Computed values

Ti2CN in I41/amd / DFT-r2SCAN / shear modulus: 213 GPa / Young's modulus: 510 GPa; vs experiment: Ti2CN (alloy, Fm-3m): Young's modulus = 430 GPa (sound velocity)
Li6Ba8Ca2NF23 in I4/mmm / DFT-r2SCAN / density: 5.00 g/cm³ / energy above competing phases: 68 meV/atom / cohesive energy: 5.01 eV/atom